Simulation summary

Ga2Ti5N3 [R-3m], (01-12) facet by the study of adsorption in HSE06 (starting from r²SCAN's structures) → adsorption energy of H by HSE06 -0.61 eV, adsorption energy of OH by HSE06 -1.386 eV, adsorption energy of H less that of OH by HSE06 0.77 eV
KRhCd3 [Imma] by r²SCAN → net magnetic moment 0.00 μB/atom
double perovskite La2MgPtO6, (10-1) facet by r²SCAN → surface energy 1.63 J/m2
Sc2Co5GaB2 [P4/mbm] by GGA-PBEsol → shear modulus 110 GPa, Young's modulus 280 GPa
ScNiRu [Imma], (101) facet by r²SCAN (remark: on (101), S next to Ni and Sc, H to Ru and Sc) → energy of H2S's fragments side by side in r2SCAN -3.20 eV
PtSnSe [P213] by r²SCAN → volume 21.0 Å³/atom
C2O3F2 [P2_12_12_1] by r²SCAN+rVV10 → shear modulus 4 GPa, Young's modulus 12 GPa
Sr2LaGaO5 [Fmmm] by an estimate of Ce³⁺'s light (r²SCAN+U ΔSCF and a learned potential's force constants, scaled to measurement) → estimated energy of Ce³⁺'s 5d-4f emission 2.19 eV
molybdenite (MoS2) [P6_3/mmc], Mo vacancy (V_Mo) by the study of a defect in HSE06 (with r²SCAN+rVV10's lattice and size correction) → defect's acceptor level by HSE06, above the valence-band top 0.24 eV, defect's deepest level by HSE06, from the nearer band edge 0.28 eV
CsBaI3 [Cmcm] by HSE → calculated least direct gap 4.81 eV, calculated band gap with spin-orbit coupling 4.30 eV
BaPd6Ga4 [P-6m2], (21-31) surface by r²SCAN → surface energy 1.13 J/m2
Dy3Lu2Se7 [C2/m] by r²SCAN → volume 25.1 Å³/atom
Cu2In2TeS3 [C2], (001) surface by r²SCAN+rVV10 → surface energy 0.58 J/m2
Ga5SnSb3Te [P1] by the study of doping limits (r²SCAN+rVV10, against HSE06's band edges) → p-type doping limit above the valence-band top 0.00 eV, n-type doping limit below the conduction-band bottom 0.47 eV
BaV2O6 [C222], (131) facet by r²SCAN+rVV10 → surface energy 0.71 J/m2
K2Cu(C2H3O2N3)2·4H2O [P2_1/c] by r²SCAN (remark: the magnetic order is undecided) → largest atomic moment 0.65 μB, magnetisation 0.03 T, lead of parallel spins over the best other order 0.0 meV per magnetic atom
HgInSbTe [R3m], (10-14) facet by r²SCAN+rVV10 → surface energy 0.45 J/m2
MgZr3N4 [I4/mmm] by HSE → calculated band gap 0.00 eV
Si2ON2 [Cmc21] by DD-RSH-CAM → calculated band gap 8.24 eV
TmCuS2 [Pnma] by r²SCAN+rVV10 → density 6.25 g/cm³, energy above competing phases -16 meV/atom
Pd3Bi2S2 [C2/m], (001) facet by r²SCAN → work function 4.62 eV
HfNb3C4 [Pm-3m], rich: C by DFT-LDA → surface energy of the lowest termination of the easiest face at the C-rich limit 1.93 J/m², work function of the lowest termination of the easiest face at the C-rich limit 3.80 eV
YCI [C2/m] by r²SCAN+D4 → bulk modulus 27 GPa; vs measured: bulk modulus 37 GPa (layered monoclinic C2/m, 300 K, neutron powder diffraction under pressure)
TaNi [R-3m], (01-12) facet by r²SCAN → surface energy 2.81 J/m2